DFT results

Formula  Space group  Theory  Volume [Å3/atom]  experiment
Zn$_{2}$AuCaSi  I4mm  DFT-PBEsol  18  -
GaLiRb$_{2}$F$_{6}$  Fm$\bar{3}$m  rev-vdW-DF2  14  GaLiRb2F6 (R-3m): volume 14.17 Å³/atom (diffraction)
GeSi3  P3m1  Tersoff (force field)  21  -
TaPd3  Pmmn  DFT-PBEsol  15  TaPd3 (I4/mmm): volume 15.01 Å³/atom (diffraction)